Simulation summary

Sc3IrO6 (space group No. 148), (0001)-oriented surface / DFT (r2SCAN) (remark: may be polar) / specific surface energy: 1.72 J m-2
InZr2S4 (space group No. 10) / r2SCAN+rVV10, from the Fermi surface / average plasma frequency: 2.85 eV
Y3HgSe2 (space group No. 71) / Ziman's formula (on r2SCAN's electron-phonon coupling, with PBEsol's spin-orbit correction) / relative increase in electron-phonon resistivity with temperature at room temperature in r²SCAN (spin-orbit correction included, if any): 0.350 % per K
Cd6PtO8 (space group No. 225), (1 1 1)-oriented surface / DFT (r2SCAN) (remark: may be polar) / specific surface energy: 1.36 J m-2
Y2AlTe (space group Cmcm) / hybrid DFT (HSE06) / theoretical band gap E_g: 0.00 eV
Mg2PdIn (space group No. 216) / DFT (r2SCAN) / root mean square Fermi velocity: 11.98 10⁵ m/s
CdIn2Se2S2 (space group No. 216) / r2SCAN+rVV10 / net magnetic moment μ: 0.00 μB per atom
KTP-type TlTiO(AsO4) / hybrid DFT (HSE06) / ΔH_f: -1.97 eV per atom
CaHo6Se8 (space group Fm-3m), (100) surface / DFT (r2SCAN) / specific surface energy: 0.56 J m-2
Zn2TeS (space group No. 122) / hybrid DFT (HSE06) / cell volume per atom: 24.1 Å^3/atom
LaBiO3 (space group No. 161) / HSE06, with r2SCAN's spin-orbit correction / theoretical absorber energy bandgap (E_g) in the photodiode: 3.93 eV
BiO2 (space group C2/c) / r2SCAN+rVV10 / highest AO figure of merit for longitudinal acoustic waves: 25.21 10⁻¹⁵ s³/kg / maximum Brillouin figure of merit n⁷p²/(ρv): 372 10⁻⁹ m² s/kg / dn_avg/dP: 2.61 10⁻³ per GPa / largest stress-optical coefficient: 22.86 per TPa
PdGa2 (space group No. 225), (3 3 1)-oriented surface / DFT (r2SCAN) / specific surface energy: 1.03 J m-2
Ga2Si2O7 (space group C2/c) / DFT (r2SCAN) / modulus of elasticity in shear: 72 GPa / elastic modulus: 182 GPa
Sc3Cu (space group Pnma) / DFT (r2SCAN) / ratio of the two largest principal plasma energies (smaller/larger): 0.76 / solar absorptance α_s (flat surface): 45 % / light transmittance τ_v of a layer of thickness 10 nm under daylight illumination: 26 % / plasmonic FOM (−Re ε/Im ε) at 633 nm: 0.11 / optical reflectance for 633 nm light: 56 % / reflectance contrast between polarisations at 633 nm: 3 points
Zr2Se2S (space group No. 12) / r2SCAN+rVV10 / net magnetic moment μ: 0.00 μB per atom
Cr4GaAlC2 (space group No. 187), (10-10)-oriented surface / DFT (r2SCAN) / specific surface energy: 1.86 J m-2
Nd3GaO6 (space group No. 36) / hybrid DFT (HSE06) / cell volume per atom: 14.9 Å^3/atom; vs experiment: volume = 14.77 Å³/atom (diffraction)
Ga2Te3 (space group No. 9) / DFT (r2SCAN) / ε_elec from r2SCAN: 9.87
Cu (space group Fm-3m) / DFT (PBEsol) / bulk elastic modulus: 169 GPa; vs experiment: bulk modulus = 140 GPa (cold-drawn)
PdSeS (space group No. 19) / r2SCAN+rVV10 / modulus of elasticity in shear: 24 GPa / elastic modulus: 62 GPa
InAlTe3 (space group No. 9) / HSEsol / ΔH_f: -0.47 eV per atom
TmRu2Ge2 (space group No. 139) / DFT (r2SCAN) / calculated density: 9.90 g cm⁻³ / energy above the lowest-energy combination of other phases: -44 meV per atom / total density of states (TDOS) at E_F: 0.43 per eV per atom
Sr2GdRuO6 (space group P21/c) / DFT (r2SCAN) / phonon mean free path at which the normalized cumulative κ_L reaches 0.5 (BTE with r2SCAN, T = 300 K): 26.7 nm / Γ_4ph/Γ_total of heat-carrying phonons at room temperature (r2SCAN, BTE): 11.0 %
Ag2MnGeSe4 (space group I-4) / derived from Berry phases under strain for piezoelectricity (r2SCAN, with PBEsol+U's ε∞) / clamped piezoelectric film sensing FoM: 2.9 GV/m
AgScO2 (space group P63/mmc) / DFT (r2SCAN) / net magnetic moment μ: 0.00 μB per atom
Sc4SbS2 (space group No. 12) / r2SCAN+rVV10 / theoretical band gap E_g: 0.00 eV
MgZn4Se5 (space group No. 156) / DD-r2SCANH with spin-orbit coupling / minimum direct energy gap less the fundamental gap with the dielectric-dependent hybrid DD-r²SCANH: 0.00 eV
Li2Ag5Cd5 (space group No. 12) / phonons alone in r2SCAN, at 300 K / mean free path of conduction electrons at room temperature with the r2SCAN meta-GGA: 17.7 nm
SnSiTe3 (space group No. 162) / DFT (r2SCAN) / bulk elastic modulus: 19 GPa
Fe3Co5 (space group No. 123) / DFT (r2SCAN) / modulus of elasticity in shear: 99 GPa / elastic modulus: 255 GPa
Sc3SiTe2 (space group No. 71) / r2SCAN+rVV10 / ΔH_f: -1.20 eV per atom